DFT results

rubidium yttrium hafnium oxide RbYHf2O6 in No. 12
functional: r2SCAN0
electronic contribution to the dielectric constant: 3.13

LiMnF3 in P3c1
functional: a switching path (energies and Berry phases in r2SCAN+U)
intrinsic coercive field: 85.7 MV/cm

OF2 in No. 41
functional: HSE06
computed Eg^dir: 5.56 eV

manganese oxide MnO2 in No. 205
functional: r2SCAN+U
cell volume per atom: 9 Å^3/atom
experiment: MnO2 (P42/mnm): volume = 9.25 Å³/atom (diffraction)

LiScP2S6 in No. 163
functional: HSE06+D3
computed Eg^dir: 3.10 eV
density ρ: 2.59 g/cc
energy relative to competing phases: -29 meV per atom

Ga4Si3P3N13 (110) in No. 218
functional: r2SCAN
work function: 6.6 eV

aluminum niobium vanadium oxide AlNb4V3O16 in No. 25
functional: HSE06, on the structure from r2SCAN+U, of the electrons alone, at long wavelengths
refractive index (RI): 2.312
Δn: 0.039

aluminum vanadium oxide AlVO4 in No. 12
functional: r2SCAN
density ρ: 3.71 g/cc
energy relative to competing phases: 10 meV per atom
cohesive energy Ec: 6.11 eV per atom

barium strontium tin sulfide BaSrSnS3 in No. 156
functional: r2SCAN+rVV10
formation energy per atom: -1.7 eV per atom

indium selenide In4Se5 in No. 5, temperature: 600, carriers: electrons, doping: 19
functional: phonons at Γ and the response to a field (r2SCAN+rVV10)
AMSET input static dielectric constant ε0: 20.4
effective polar optical phonon energy: 14 meV

tantalum oxide Ta4O in No. 13
functional: PBEsol
computed bandgap energy: 0.0 eV

Ga3O3(BO3) in No. 176
functional: r2SCAN
density ρ: 5.18 g/cc
energy relative to competing phases: 35 meV per atom
cohesive energy Ec: 5.31 eV per atom